DFT results

At the r2SCAN level, In-site Ti (Ti_In) (site 2 of 2) in In3GaP4 [Amm2, no. 38] (1-in-12 replacement) shows a computed widest gap near the Fermi level of 0.747 eV and a computed gap between filled and empty levels of 0.220 eV. In experiments on In0.75Ga0.25P (P63mc), the band gap is 1.6 eV (nanostructure, 10 K, photoluminescence assigned to band-to-band emission).
According to WC, the (100) facet of Pt2GeSi [Pmn21, no. 31] (film thickness 3.7 Å) (remark: doubtful: it includes the strain energy of another functional's geometry) has a surface energy of 1.25 J/m².
According to r2SCAN, InGaS2 [Pmn21, no. 31] has an energy of formation of -0.69 eV per atom.
According to LDA, the (110) surface of chalcopyrite AgInS2 [I-42d] (4.2 Å film) has an electron affinity of 4.25 eV.
According to PET-MAD-S 1.6 (machine-learned potential), a neutral In-on-Ga antisite (site 2 of 3) in InGa3Al2N6 [P3m1] (36-atom cell, from the pure elements) has a defect formation energy of 1.38 eV.
At the PBEsol level, the (001) facet of scheelite-type CaMoO4 (film thickness 8.5 Å) shows an ionization potential of 7.43 eV.
According to PBE+D3(BJ), Se-site Br (Br_Se) (next to 3 Mo) in MoVS2Se2 [P3m1, no. 156] (1-in-8 replacement) has a lattice constant a of 3.209 Å, a lattice constant c of 12.07 Å, a mean distance from the doped site to its 3 nearest neighbours of 2.578 Å and a change in volume per atom of -0.874 %.
At the PBEsol level, Fe-site Al (Al_Fe) in FeCo2Ni [P4/mmm, no. 123] (12.5% Al doping) shows a lattice constant a of 3.472 Å, a lattice constant c of 3.514 Å, a mean distance from the doped site to its 12 nearest neighbours of 2.490 Å and a change in volume per atom of 0.227 %.